Computed values

Formula, Space group, experiment, Theory, Remark, Magnetic moment [μB per atom]
Hf2SnC MAX phase, -, -, r²SCAN, -, 0.00
KBe4P3, P4/mmm, -, LAK, -, 0.00
double perovskite NaCa2IO6, -, -, r²SCAN+rVV10, -, 0.00
Y3Rh, "Pnma, #62", -, r²SCAN, -, 0.13
Mg3V2O8, "Cmce, #64", -, r²SCAN+rVV10, -, 0.00
MnNi5, "C2/m, #12", -, r²SCAN, -, 1.18
Bi6Fe2Ti3O18, "Cm, #8", -, r²SCAN+U, -, 0.00
KAgF4, "I4/mcm, #140", -, r²SCAN, -, 0.00
Ba2GeS4, Pnma, -, r²SCAN+rVV10, -, 0.00
Y2CrSbO7, Imma, "Y2CrSbO7 (pyrochlore, Cr/Sb disordered, Fd-3m): saturation moment per atom 0.2355 μB (powder, in a saturating field, SQUID magnetometry)", HSE06, the magnetic order is undecided, 0.27
Cd2MnTe3, "Imm2, #44", -, r²SCAN+rVV10, -, 0.00
HfZrN2, R-3m, -, r²SCAN, -, 0.00
Gd3AlO6, "Cmc2_1, #36", -, r²SCAN, the magnetic order is undecided, 0.70
Hf2NiP, "P2_1/m, #11", -, r²SCAN, -, 0.00
Sr3RhSn3, "Imm2, #44", -, r²SCAN, -, 0.00
Mn3N, "P6_322, #182", -, r²SCAN+rVV10, -, 0.00
HfV3O9, C2, -, r²SCAN+U, the magnetic order is undecided, 0.08
Pt5Te4, "P2_1/c, #14", -, r²SCAN+rVV10, -, 0.00
CdInPS, "R3m, #160", -, r²SCAN, -, 0.00
Bi4SnTe7, "P-3m1, #164", -, r²SCAN+rVV10, -, 0.00
MgTi4Co5, R-3m, -, PBEsol, -, 0.27
Hf2Ni3Si, "P6_3/mmc, #194", -, r²SCAN, -, 0.00
Li11Mn12(BO3)12, P1, -, r²SCAN+U, the magnetic order is undecided, 0.13
RbPrMn4P4, "P4/mmm, #123", -, r²SCAN, 4f moments left out, 0.00
MnTi2S6, P-3m1, -, HSE06, the magnetic order is undecided, 0.00
CuCr2O4, "I4_1/amd, #141", "net moment 0.104 μB/atom (at 2 K, by SQUID magnetometry, on a powder)", HSE06+D3, -, 0.00
chalcopyrite CuAlS2, -, -, r²SCAN, -, 0.00
K3OBr, "Pm-3m, #221", -, r²SCAN, -, 0.00
BeB2C2, "Pmmn, #59", -, rev-vdW-DF2, -, 0.00
Bi2FeGaO6, "P1, #1", -, HSE06, -, 0.00
TmMgGa, P-62m, -, r²SCAN, 4f moments left out, 0.00
Li2Ti6O13, "C2/m, #12", -, r²SCAN, -, 0.00